Within r2SCAN+D3(BJ), PtSSe in P3m1 (+1% uniaxial strain along [11-20]) is found to have a V/N of 19.8 Å3/atom.
Cd₄S₂SeTe in P3m1 (-1% uniaxial strain along [0001]) was studied in Stillinger-Weber (force field), where its V/N equals 27.5 Å3/atom.
Within PBEsol, Nb12MoW3 in I4/mmm is found to have a V/N of 16.9 Å3/atom.
LiHfPtGa in F4̄3m was studied in rSCAN, where its V/N equals 15.3 Å3/atom.
Sr4MgZn3 in P4/mmm was studied in r²SCAN, where its V/N equals 31.0 Å3/atom.
Within PBEsol, Li₂PbGeS₃Se in Cmc2₁ (Cm order with 39% unlike pairs) is found to have a V/N of 21.0 Å3/atom.
Within PBEsol, GaB₅P₆ in P3m1 is found to have a V/N of 12.7 Å3/atom.
Within MACE-MPA-0 (machine-learned potential), cubic PbTiO3 in Pm-3m is found to have a V/N of 12.6 Å3/atom. In the lab, PbTiO3 (P4mm) shows a volume of 12.62 Å³/atom (298 K, diffraction).